optB86b-vdW gives La2PtPdP2 (P-6m2) a density of states N(E) averaged over approximately E<sub>F</sub> ± 0.2 eV of 0.318 states/eV per atom.
PBEsol gives Ba<sub>2</sub>MgS<sub>2</sub>Br<sub>2</sub> (I4/mmm) an electron effective mass of 0.71 m0.
mBEEF predicts that Ca2NI (P63/mmc) (+2% biaxial strain in the (10-10) plane) has a calculated minimum direct energy gap of 2.894 eV.
BEEF-vdW gives Ca<sub>6</sub>S<sub>5</sub>Se (C2/m) (remark: doubtful) an electron effective mass of 0.45 m0.
HISS gives MgSc<sub>2</sub>SiN<sub>4</sub> (I-42m) a calculated VBM–CBM gap of 4.24 eV.
rVV10 predicts that HfZrTiSe6 (P3m1) (in the HfZrTiS6 lattice) (remark: without LO-TO splitting) has a highest-frequency Γ mode without LO–TO splitting of 292 cm⁻¹.
PBEsol gives Hf<sub>2</sub>MnPd (Fm-3m) a cell volume per atom of 16.4 Å^3/atom.
PBEsol gives ordered Ba<sub>0.2</sub>Sr<sub>0.2</sub>Ca<sub>0.6</sub>Te (Cm) a lattice parameter a of 15.21 angstrom, a b lattice parameter of 4.590 angstrom, a unit cell dimension c of 11.26 angstrom, a theoretical density of 4.776 g cm⁻³, an avg. NN distance r<sub>NN</sub> of 3.187 angstrom and an interaxial angle β in the conventional cell of 119.6 °.
PBEsol gives WMoIrPt (Pmmm) a softest optical mode frequency at q = 0 (negative if unstable) of 96.20 cm⁻¹.
r2SCAN gives TiNbCu<sub>4</sub> (Immm) a density of states N(E) averaged over approximately E<sub>F</sub> ± 0.4 eV of 0.448 states/eV per atom.
PBEsol predicts that BaNiBiO<sub>6</sub> (P312) has a net magnetic moment μ of 0.11 Bohr magnetons per atom.
PBEsol predicts that Cd<sub>3</sub>Ge<sub>3</sub>S<sub>2</sub>Se<sub>2</sub>Te<sub>2</sub> (Cm) has a calculated VBM–CBM gap of 0.00 eV.
r2SCAN gives AgC<sub>2</sub>N<sub>3</sub> (Pnma) a calculated minimum direct energy gap of 4.078 eV.
PBEsol predicts that PtLi<sub>2</sub>In (P4/mmm) has a K<sub>0</sub> of 68 GPa.
r²SCAN+D3(BJ) gives Li<sub>2</sub>HfCl<sub>6</sub> (R-3) (ε = -3% along [11-20], all other strain components zero) a calculated VBM–CBM gap of 4.53 eV.
r2SCAN gives VIrGa (I4mm) a ΔE<sub>f</sub> of -0.45 eV/atom.
HSE06 predicts that ordered Hg<sub>0.8</sub>Zn<sub>0.2</sub>S<sub>0.8</sub>Te<sub>0.2</sub> (Imm2) (using the Cd<sub>4</sub>ZnS<sub>4</sub>Te cell parameters) has a calculated VBM–CBM gap of 0.21 eV.
PBEsol predicts that CaAgO<sub>2</sub> (P4/mmm) has a ΔE<sub>f</sub> of -1.53 eV/atom.
PET-OMat-S+D3(BJ) (machine-learned potential) predicts that ordered Ga<sub>0.6</sub>Al<sub>0.4</sub>As<sub>0.8</sub>Sb<sub>0.2</sub> (R3m) has a ΔE<sub>f</sub> of -0.25 eV/atom.
HSE06 predicts that B20 NiSi (P213) (+1.2% uniaxial strain along [111]) has a calculated VBM–CBM gap of 0.00 eV. In experiments on unstrained NiSi (Pnma), the band gap is 0 eV (a metal, no gap).
OFR2 gives NbAsP (P4/nmm) (remark: doubtful: it includes the strain energy of another functional's geometry) a ΔE<sub>f</sub> of -0.56 eV/atom.
OFR2 gives Ta<sub>3</sub>GaC (Cmcm) (remark: doubtful: it includes the strain energy of another functional's geometry) a ΔE<sub>f</sub> of -0.54 eV/atom.
HSE06 predicts that BaCu (R-3m) has a density of states N(E) averaged over approximately E<sub>F</sub> ± 0.2 eV of 0.545 states/eV per atom.
SG4 gives Li<sub>2</sub>ZnBr<sub>3</sub>Cl (Cm) a calculated VBM–CBM gap of 3.79 eV.